At the r2SCAN+U level, K2MnCl5 [I4mm, tetragonal] shows a maximum local moment m_max of 3.73 μ_B, a magnetisation μ_0M of 0.20 T and a FM stabilisation energy against the most favourable competing order of 9 meV per magnetic atom.
According to PBE, AgCdInI6 [C2, monoclinic] has a volume per atom of 83.8 A^3/atom.
According to HSE06, Ca(BrO3)2 [Fdd2] has a theoretical smallest valence-to-conduction band separation at the same k-point of 6.08 eV.
At the PBE level, EuRh2Si2 [I4/mmm, tetragonal] shows a magnetization M of 1.37 μB/atom. Measurements on it find a saturation moment per atom of 1.4 μB (tetragonal, single crystal, in a saturating field, SQUID magnetisation).
At the HSE06 level, TlFeS2 [Ima2] shows a maximum local moment m_max of 3.67 μ_B, a magnetisation μ_0M of 0.00 T and a FM stabilisation energy against the most favourable competing order of -394 meV per magnetic atom. As measured, TlFeS2 (C2/m) has an ordered moment of 1.85 μB (for Fe, moment perpendicular to chain).
At the PBE level, TlLu2SCl5 [P-1, triclinic] shows a volume per atom of 29.8 A^3/atom.
At the r2SCAN+U level, Ba4Co2Sc2O11 [Cm] shows an E_f of -2.71 eV atom⁻¹.
According to r2SCAN+rVV10, Na2AgF6 [P21/c] has a volume per atom of 13.6 A^3/atom.